Simulation summary

1. Cu2SSe (P3m1), (0001) in-plane biaxial strain of +1.5%: DFT (LDA) density of states within about 0.4 eV of the Fermi energy 0.317 states/eV per atom, E(ε) − E(0) 4.528 meV atom⁻¹, average in-plane normal stress (+ tensile, − compressive) 2.976 GPa
2. ScZrRu3Ni3 (P-4m2), -0.8% uniaxial strain along [110]: DFT-PBEsol average volume per atom 13.6 Å³/atom
3. Ti3Zr2HfN6 (C2/m), (001) in-plane biaxial strain of -1%: PET-OMat-S (machine-learned potential) E(ε) − E(0) 3.383 meV atom⁻¹, average in-plane normal stress (+ tensile, − compressive) -5.014 GPa
4. AgHF2 (R-3m), at 4 GPa: HSE06@PBE calculated energy gap 3.29 eV
5. MgNiSiO4 (Pnma): PBE+U maximum spin magnetic moment on a single atom 1.800 Bohr magnetons
6. GeSi8C3 (Cm), -1% strain applied along the [001] axis: DFT-PBE average volume per atom 16.2 Å³/atom
7. Zn2MgO3 (C222): SevenNet-0 (machine-learned potential) relative energy vs. I-4m2 ordering 1.115 meV atom⁻¹
8. AlGaInP3 (P3m1): DFT-PBE hole effective mass (harmonic mean over directions) 0.229 m0
9. Cu2AgAl (P-3m1), constrained to the NiAgCu2 lattice: DFT-PBEsol (remark: doubtful) density of states within about 0.2 eV of the Fermi energy 0.286 states/eV per atom, direction-averaged Drude plasma frequency 7.524 eV, unscreened plasma energy in the basal plane 7.452 eV, Drude ħω_p (c-axis component) 7.667 eV
10. 39R-SiC (R3m), +0.75% strain applied along the [0001] axis: Tersoff (force field) average volume per atom 10.4 Å³/atom; vs observed: unstrained SiC (P3m1): volume 10.35 Å³/atom (diffraction)
11. ZnHgS2 (P3m1): PET-OMat-S+D3(BJ) (machine-learned potential) (remark: without LO-TO splitting) top zone-centre optical mode 335 1/cm
12. InP, (001) in-plane biaxial strain of +1%: DFT (LDA) (remark: without LO-TO splitting) top zone-centre optical mode 305 1/cm; vs observed: unstrained InP (zinc blende, F-43m): highest zone-centre phonon 302 cm⁻¹ (confocal micro-Raman)